Relaxed structures from a DFT study of Ce on Ge's site in GeSe (Pnma)

They can include metastable forms and reference structures, such as a clean host or a free molecule. Learned potentials proposed many of the starting structures, and made any amorphous part.

A periodic cell (CeGe23Se24, net moment 2 μB), relaxed in HSE06:
48
Lattice="0 -3.7969 -9.0978 0 -11.3908 0 -10.9665 0 -4.5489" pbc="T T T"
Ge -9.617 -6.654 -13.039
Se -9.367 -12.231 -11.465
Se -9.222 -8.501 -11.382
Se -9.402 -4.774 -11.323
Ge -6.918 -12.255 -10.848
Ge -6.729 -8.462 -10.801
Ge -6.901 -4.703 -10.798
Ge -1.496 -12.254 -9.586
Ge -1.464 -4.86 -9.641
Ge -1.347 -8.605 -9.5
Se -7.148 -10.373 -9.125
Se -7.041 -6.583 -9.072
Se -7.218 -2.766 -9.146
Se -3.876 -12.391 -9.022
Se -3.854 -8.606 -9.008
Se -3.83 -4.814 -9.022
Ge -9.564 -6.535 -8.667
Ge -9.614 -10.385 -8.575
Ge -9.655 -2.845 -8.537
Ge -4.186 -10.482 -7.294
Ge -4.183 -6.739 -7.318
Ge -4.046 -2.908 -7.322
Se -9.247 -12.269 -6.855
Se -9.279 -4.713 -6.881
Se -1.667 -10.459 -6.834
Se -9.364 -8.495 -6.843
Se -1.653 -6.705 -6.784
Se -1.523 -2.891 -6.843
Ge -6.83 -8.504 -6.255
Ge -6.799 -4.679 -6.275
Ge -6.751 -12.299 -6.222
Ge -1.209 -12.314 -5.165
Ge -1.278 -8.575 -5.096
Ge -1.192 -4.825 -5.138
Se -3.705 -12.417 -4.585
Se -7.148 -10.418 -4.606
Se -7.119 -6.576 -4.597
Ce -10.081 -10.428 -4.467
Se -3.777 -8.598 -4.54
Se -3.689 -4.798 -4.519
Se -7.136 -2.803 -4.542
Ge -9.605 -6.547 -4.007
Ge -4.128 -10.515 -2.904
Ge -4.214 -6.689 -2.862
Ge -4.121 -2.908 -2.884
Se -1.633 -10.493 -2.188
Se -1.727 -6.667 -2.156
Se -1.653 -2.925 -2.144

A periodic cell (CeGe23Se24, charge +2), relaxed in DD-RSH-CAM with forces of up to 0.11 eV/Å left:
48
Lattice="0 -3.7969 -9.0978 0 -11.3908 0 -10.9665 0 -4.5489" pbc="T T T"
Ge -9.632 -6.693 -13.089
Se -9.408 -12.299 -11.571
Se -9.437 -4.737 -11.451
Se -9.242 -8.525 -11.396
Ge -6.961 -12.284 -10.848
Ge -6.766 -8.489 -10.784
Ge -6.937 -4.661 -10.811
Ge -1.451 -12.241 -9.582
Ge -1.416 -4.89 -9.573
Ge -1.357 -8.576 -9.501
Se -7.208 -10.405 -9.123
Se -7.094 -6.57 -9.102
Se -7.304 -2.76 -9.138
Se -3.831 -12.389 -9.027
Se -3.862 -8.606 -9.026
Se -3.806 -4.816 -9.034
Ge -9.583 -6.548 -8.632
Ge -9.652 -10.4 -8.517
Ge -9.743 -2.849 -8.492
Ge -4.178 -10.493 -7.319
Ge -4.194 -6.733 -7.345
Ge -4.036 -2.918 -7.342
Se -9.277 -4.727 -6.877
Se -1.498 -2.864 -6.913
Se -9.29 -12.26 -6.763
Se -1.654 -10.441 -6.844
Se -9.355 -8.529 -6.778
Se -1.673 -6.691 -6.822
Ge -6.776 -4.666 -6.267
Ge -6.785 -12.278 -6.179
Ge -6.837 -8.518 -6.195
Ge -1.123 -12.307 -5.219
Ge -1.155 -4.797 -5.206
Ge -1.269 -8.567 -5.134
Se -7.1 -6.568 -4.584
Se -3.625 -12.401 -4.55
Ce -10.141 -10.434 -4.483
Se -7.278 -10.415 -4.545
Se -3.742 -8.622 -4.494
Se -3.636 -4.783 -4.529
Se -7.152 -2.815 -4.541
Ge -9.588 -6.534 -4.058
Ge -4.07 -10.539 -2.862
Ge -4.158 -6.677 -2.874
Ge -4.094 -2.901 -2.885
Se -1.681 -6.651 -2.151
Se -1.52 -10.479 -2.095
Se -1.626 -2.892 -2.134

A periodic cell (CeGe23Se24, charge +2, net moment 2 μB), relaxed in DD-RSH-CAM:
48
Lattice="0 -3.7969 -9.0978 0 -11.3908 0 -10.9665 0 -4.5489" pbc="T T T"
Ge -9.642 -6.657 -13.068
Se -9.341 -12.232 -11.467
Se -9.211 -8.509 -11.415
Se -9.404 -4.788 -11.37
Ge -6.904 -12.264 -10.838
Ge -6.742 -8.474 -10.788
Ge -6.905 -4.671 -10.811
Ge -1.498 -12.243 -9.58
Ge -1.48 -4.896 -9.576
Ge -1.345 -8.581 -9.517
Se -7.273 -2.763 -9.151
Se -7.185 -10.375 -9.129
Se -7.087 -6.574 -9.113
Se -3.885 -12.395 -9.014
Se -3.851 -8.62 -9.006
Se -3.875 -4.825 -9.022
Ge -9.58 -6.559 -8.654
Ge -9.635 -10.398 -8.55
Ge -9.712 -2.839 -8.51
Ge -4.202 -10.506 -7.315
Ge -4.213 -6.751 -7.331
Ge -4.104 -2.925 -7.321
Se -9.206 -12.278 -6.856
Se -9.305 -8.505 -6.853
Se -9.272 -4.729 -6.902
Se -1.565 -2.865 -6.85
Se -1.686 -10.451 -6.81
Se -1.689 -6.684 -6.799
Ge -6.79 -4.663 -6.265
Ge -6.702 -12.27 -6.221
Ge -6.781 -8.515 -6.223
Ge -1.145 -12.325 -5.181
Ge -1.176 -4.784 -5.178
Ge -1.253 -8.564 -5.132
Se -7.129 -10.418 -4.591
Se -7.113 -6.574 -4.597
Se -7.151 -2.788 -4.576
Se -3.646 -12.411 -4.537
Ce -10.098 -10.429 -4.472
Se -3.716 -8.613 -4.5
Se -3.661 -4.792 -4.531
Ge -9.596 -6.555 -4.02
Ge -4.122 -10.537 -2.868
Ge -4.177 -6.686 -2.884
Ge -4.137 -2.917 -2.891
Se -1.717 -6.649 -2.151
Se -1.617 -10.481 -2.109
Se -1.681 -2.911 -2.142

A periodic cell (CeGe23Se24, charge +1, net moment 1 μB), relaxed in DD-RSH-CAM:
48
Lattice="0 -3.7969 -9.0978 0 -11.3908 0 -10.9665 0 -4.5489" pbc="T T T"
Ge -9.625 -6.668 -13.056
Se -9.357 -12.233 -11.448
Se -9.222 -8.519 -11.394
Se -9.42 -4.796 -11.346
Ge -6.913 -12.264 -10.838
Ge -6.741 -8.487 -10.788
Ge -6.911 -4.679 -10.817
Ge -1.506 -12.249 -9.602
Ge -1.472 -4.877 -9.604
Ge -1.36 -8.575 -9.518
Se -7.153 -10.384 -9.107
Se -7.054 -6.58 -9.108
Se -7.245 -2.772 -9.15
Se -3.88 -12.385 -9.009
Se -3.856 -8.601 -9.01
Se -3.856 -4.809 -9.032
Ge -9.556 -6.558 -8.666
Ge -9.613 -10.4 -8.56
Ge -9.687 -2.842 -8.531
Ge -4.184 -10.485 -7.302
Ge -4.203 -6.729 -7.329
Ge -4.077 -2.917 -7.319
Se -9.287 -4.732 -6.903
Se -1.538 -2.865 -6.855
Se -9.227 -12.284 -6.847
Se -1.664 -10.445 -6.811
Se -9.339 -8.507 -6.835
Se -1.678 -6.685 -6.806
Ge -6.805 -4.671 -6.265
Ge -6.722 -12.292 -6.231
Ge -6.81 -8.526 -6.24
Ge -1.172 -12.318 -5.165
Ge -1.193 -4.796 -5.17
Ge -1.286 -8.56 -5.113
Se -3.683 -12.411 -4.559
Se -7.124 -10.428 -4.594
Se -7.103 -6.586 -4.595
Se -7.151 -2.799 -4.556
Ce -10.068 -10.438 -4.453
Se -3.758 -8.6 -4.511
Se -3.682 -4.786 -4.535
Ge -9.574 -6.559 -4.01
Ge -4.131 -10.532 -2.878
Ge -4.185 -6.678 -2.878
Ge -4.13 -2.907 -2.884
Se -1.714 -6.643 -2.162
Se -1.659 -2.903 -2.157
Se -1.628 -10.471 -2.136

A periodic cell (CeGe23Se24, net moment 2 μB), relaxed in DD-RSH-CAM:
48
Lattice="0 -3.7969 -9.0978 0 -11.3908 0 -10.9665 0 -4.5489" pbc="T T T"
Ge -9.624 -6.651 -13.04
Se -9.357 -12.234 -11.463
Se -9.219 -8.501 -11.381
Se -9.403 -4.778 -11.311
Ge -6.902 -12.254 -10.847
Ge -6.716 -8.458 -10.803
Ge -6.891 -4.702 -10.797
Ge -1.502 -12.247 -9.585
Ge -1.467 -4.865 -9.639
Ge -1.339 -8.607 -9.497
Se -7.147 -10.37 -9.124
Se -7.033 -6.581 -9.068
Se -7.215 -2.766 -9.142
Se -3.89 -12.389 -9.029
Se -3.857 -8.608 -9.011
Se -3.837 -4.816 -9.026
Ge -9.568 -6.535 -8.669
Ge -9.622 -10.383 -8.573
Ge -9.665 -2.843 -8.539
Ge -4.2 -10.484 -7.291
Ge -4.196 -6.743 -7.317
Ge -4.058 -2.906 -7.32
Se -9.241 -12.27 -6.856
Se -9.279 -4.713 -6.881
Se -1.667 -10.461 -6.838
Se -9.365 -8.492 -6.839
Se -1.655 -6.705 -6.789
Se -1.524 -2.893 -6.841
Ge -6.82 -8.499 -6.258
Ge -6.79 -4.676 -6.277
Ge -6.737 -12.298 -6.227
Ge -1.193 -12.313 -5.164
Ge -1.269 -8.577 -5.097
Ge -1.179 -4.827 -5.134
Se -3.703 -12.42 -4.59
Se -7.144 -10.416 -4.607
Se -7.113 -6.574 -4.593
Ce -10.087 -10.436 -4.456
Se -3.778 -8.598 -4.542
Se -3.69 -4.799 -4.526
Se -7.133 -2.8 -4.539
Ge -9.607 -6.548 -4.006
Ge -4.141 -10.518 -2.905
Ge -4.227 -6.687 -2.864
Ge -4.132 -2.911 -2.887
Se -1.637 -10.493 -2.189
Se -1.733 -6.664 -2.161
Se -1.653 -2.925 -2.145
